Calculated properties

| Compound | Symmetry | Case | Method | Remark | Result | experiment |
|---|---|---|---|---|---|---|
| BaCaSn | Pnma | (001) facet, 9.6 Å thin film | GGA-PBEsol | - | surface formation energy 0.60 J m-2 | - |
| V<sub>6</sub>WGe | Pm-3 | Mn on the W site (Mn<sub>W</sub>), 1-in-4 replacement | r²SCAN | - | density of states within about 0.4 eV of the Fermi energy 0.859 states/eV per atom | - |
| ScZrSnC | P-3m1 | - | r²SCAN | - | a 3.382 Å; lattice parameter c 14.68 Å | - |
| Y3Sc2Al2N7 | R-3m | Lu substituting for Y (site 2 of 2), 1 in 9 | RS-DDH+SOC | - | calculated widest gap in the density of states around E<sub>F</sub> 0.941 eV; calculated energy separation between the highest filled and lowest empty states 0.941 eV | - |
| BaFeSi3 | I4mm | neutral Fe vacancy, 25-atom cell | HISS | - | density of states within about 0.4 eV of the Fermi energy 0.273 states/eV per atom | - |
| BaCdO<sub>2</sub> | Pnma | (001) facet, 17.9 Å thin film | r²SCAN | - | EA 3.72 eV | - |
| PtPd<sub>6</sub>Au<sub>2</sub> | C2/m | - | GGA-PBEsol | - | density of states within about 0.2 eV of the Fermi energy 1.544 states/eV per atom | - |
| WMoS<sub>3</sub>Se | Pmc2<sub>1</sub> | atomically thin sheet, number of layers: 1 | HSE06+D3 | - | calculated lowest direct bandgap 2.293 eV | - |
| Y2PdAg | P4/mmm | - | r²SCAN+rVV10 | - | density of states within about 0.2 eV of the Fermi energy 0.715 states/eV per atom; mean Fermi speed 5.234 10⁵ m/s | - |
| lithium oxide (Li<sub>2</sub>O) | Fm-3m | - | HSE | - | calculated widest gap in the density of states around E<sub>F</sub> 6.661 eV; calculated energy separation between the highest filled and lowest empty states 6.661 eV | band gap 8.0 eV |
| Ga<sub>8</sub>TeSe<sub>3</sub>S<sub>4</sub> | Pm | Br on the S site (Br<sub>S</sub>) (site 1 of 4), 1-in-8 replacement | r²SCAN+D3(BJ)-ATM+SOC | doubtful: it includes the strain energy of another functional's geometry | substitutional energy 1.30 eV | - |
| Tl2WBr6 (thallium tungsten bromide) | I4/m, no. 87 | (101) face, film 11.7 angstroms in thickness | r²SCAN | - | WF 4.66 eV | - |